Calculated properties

Crystal, Space group, Case, experiment, Functional, Remark, Result
Ga2Ir2La, I4/mmm, "lead-for-gallium substitution, 1 in 10", -, DFT (r2SCAN), -, substitution energy 1.68 eV
Ta2Nb3VGe4, Amm2, -, -, DFT (r2SCAN), -, density of states within about 0.4 eV of the Fermi level 0.575 states/eV per atom; energy of mixing from TaNb2Ge2 and TaV2Ge2 in the P4/mbm structure 11.37 meV/atom
Cu4Au5Pd, Cmmm, -, -, SevenNet-0 (machine-learned potential), -, formation energy -0.07 eV per atom
InZn2Sr, R3m, "neutral interstitial boron, 32-atom cell", -, DFT (r2SCAN), -, density of states within about 0.4 eV of the Fermi level 0.436 states/eV per atom
Pb25Na2Se27, R3m, far pair, -, DFT (PBEsol), doubtful, interaction energy of the pair (negative for attraction) 0.521 eV
W2SrBaO8, I-4, -, -, DFT (r2SCAN), -, density 6.306 g/cm³; mean distance to the nearest neighbour 1.939 Å; lattice constant a 5.556 Å; lattice constant c 12.29 Å; mean distance from Ba to its 8 nearest neighbours 2.721 Å; mean distance from Sr to its 8 nearest neighbours 2.648 Å
ordered Hg0.5Zn0.5Se, I-42d, -, -, HLE16, -, hole mass (harmonic mean over directions) 0.336 m_e
Mg2Cd3S3Te2, Cm, -, -, hybrid DFT (HSE06), -, calculated widest gap near the Fermi level 1.027 eV; calculated gap between filled and empty levels 1.027 eV
Fe3NbLi4O12, P2, -, -, hybrid DFT (HSE06), not the ground state, calculated widest gap near the Fermi level 0.999 eV; calculated gap between filled and empty levels 0.999 eV; largest spin moment on one atom 2.780 μB
Ga2Y2Se, R-3m, "(11-20) slab, 8.2 Å film", -, DFT-LDA, -, calculated band gap 0.00 eV
MnCsBr3, P63/mmc, -, -, r2SCAN+rVV10, not the ground state, formation energy -1.82 eV per atom
Cu2Ag2TeO6, C2/m, -, -, DFT (PBEsol), not the ground state; without LO-TO splitting, highest zone-center phonon frequency 612 cm⁻¹
Al2Sr2O5, Ima2, -, -, N12, -, mean electron effective mass 0.46 electron masses
Ta2NbTi2C5, R-3m, "hafnium-for-titanium substitution, 1 in 8", -, r2SCAN+D3(BJ)-ATM, -, substitution energy 0.02 eV
Fe6Co5Ni, P-3m1, "(10-10) surface, 6.9 Å film", -, DFT (PBEsol), -, calculated band gap 0.00 eV
CuSe2Cl, P21/c, "sheet, 1 layer", -, r2SCAN+D3(BJ)-ATM, -, mean electron effective mass 1.00 electron masses
Al3La4O10, I4/mmm, "carbon-for-oxygen substitution (site 3 of 4), 5% C", -, r2SCAN+D3(BJ)-ATM, -, density of states within about 0.4 eV of the Fermi level 0.019 states/eV per atom
Mo3V8Ti, P3m1, "tungsten-for-molybdenum substitution (next to 3 Mo, 1 Ti and 12 V), 1 in 9", -, r2SCAN+SOC, -, density of states within about 0.4 eV of the Fermi level 0.721 states/eV per atom
CaNaClBr2, Cmcm, "(100) slab, 6.2 Å film", -, hybrid DFT (HSE06), -, calculated band gap 4.78 eV
Ba4SbBiO, I4mm, "(100) slab, 13.0 Å film", -, DFT (r2SCAN), -, work function 2.61 eV
Ba2As, -, "(100) film, about 10 Å thick, with La for the outermost Ba", -, DFT-LDA, -, work function 2.40 eV
ZnK2F4, I4/mmm, "neutral missing fluorine atom (2-fold site), 35-atom cell", -, hybrid DFT (HSE06), -, calculated widest gap near the Fermi level 4.370 eV; calculated gap between filled and empty levels 1.326 eV; net spin moment of the cell 1 μB; largest spin moment on one atom 0.113 μB
Bi2SrO4, C2/m, "palladium-for-bismuth substitution (site 2 of 2), 12.5% Pd", -, HISS, doubtful, calculated widest gap near the Fermi level 2.459 eV
Pd4As, P-421c, "(001) surface, 11.3 Å film", -, DFT-LDA, -, work function 5.10 eV
Al2Ga2SrBa, P4mm, "germanium-for-gallium substitution (site 1 of 2), 1 in 8", -, DFT (r2SCAN), -, lattice constant a 4.460 Å; mean distance from the doped site to its 4 nearest neighbours 2.736 Å; change in volume per atom -0.251 %
GaAu2La2, P4/mbm, "(100) slab, 15.7 Å film", -, TASK, -, work function 2.28 eV
In8Ir2CaSr, Pmm2, -, -, vdW-DF2, -, density of states within about 0.4 eV of the Fermi level 0.396 states/eV per atom; energy of mixing from SrIrIn4 and CaIrIn4 in the Pmma structure 0.889 meV/atom
WC-type VC, -, -, VC (Fm-3m): volume 9.14 Å³/atom (diffraction), DFT (PBEsol), -, volume 9.1 Å³ per atom
Mo4WS4Se6, Cm, "free-standing 2D crystal, 1 layer", -, rVV10, doubtful, electron affinity 4.27 eV
InCa2, Pnma, "(010) slab, 10.6 Å film", -, DFT (r2SCAN), -, work function 3.09 eV
Al2GaP2Sb, Cm, -, -, optB86b-vdW, doubtful: it includes the strain energy of another functional's geometry, formation energy -0.38 eV per atom
D019 Ti3Sn, P63/mmc, "Ni substituting for Sn, 1 in 6", -, DFT-LDA, -, substitution energy 1.40 eV